When PtB (P63/mmc) is measured, the volume is 9.91 Å³/atom (diffraction). At the HSEsol level, PtB (P63/mmc) shows a volume of 10.7 Å³ per atom.
According to hybrid DFT (HSE06), Y3PdAg2 (P-3m1) (on the lattice of Y3PdZn2) has a DOS within ~0.2 eV of EF of 0.523 states/eV per atom.
According to hybrid DFT (HSE06), CuCaF6 (R-3, #148) (-1.6% biaxial strain in the (0001) plane) (remark: doubtful: the run may have ended in a false, metastable or unconverged electronic or spin state) has a spin polarization near the Fermi level of 100 % and a maximum local spin moment of 0.868 μB.
At the hybrid DFT (HSE06) level, AlB2P2As (Imm2, #44) (at 2.5 GPa) shows a volume of 14.6 Å³ per atom.
According to DFT-PBEsol, Zr5CN4 (P-6m2, #187) has a stiffness matrix element C33 of 629.0 GPa, a stiffness matrix element C44 of 29.18 GPa and a Poisson's ratio (Voigt–Reuss–Hill average) of 0.330.
At the PET-MAD-S 1.6+D3(BJ) (machine-learned potential) level, ordered Sc0.2Al0.8N (I-4m2, #119) shows a stiffness matrix element C44 of 103.8 GPa, a Poisson's ratio (Voigt–Reuss–Hill average) of 0.288, a polycrystalline longitudinal sound velocity of 9.649 km s⁻¹, a S-wave velocity of the polycrystalline material of 5.269 km s⁻¹ and a θD from elastic constants of 785.1 K.
According to PET-OMat-S (machine-learned potential), Ni5Ta (Cmmm, #65) (-1.5% biaxial strain in the (001) plane) has an energy relative to the unstrained structure of 4.753 meV per atom and a mean biaxial stress (tension positive) of -4.444 GPa.
At the PBEsol+DMFT level, NbCo2Cu (Fm-3m) (on the lattice of NbCo2Al) shows a maximum dynamically screened moment of a d shell in the paramagnetic state of 0.194 μB, a maximum equal-time d-shell moment of 1.743 μB and a mass enhancement m*/m of 1.486.
According to rVV10, Ga3InTe2S2 (P3m1, #156) has a ΔEf of -0.42 eV atom⁻¹.
According to DFT (r2SCAN), VTa5 (P4/mmm, #123) (+3% uniaxial strain along [110], other dimensions held) (remark: without LO-TO splitting) has a highest optical phonon frequency at Γ of 205 cm-1.
According to DFT (LDA), ZrAgRb2OF5 (I4mm, #107) has a volume of 16.8 Å³ per atom.
According to r2SCAN+D3(BJ)-ATM, InSbTe3 (Cmc2_1, #36) has a ΔEf of -0.26 eV atom⁻¹.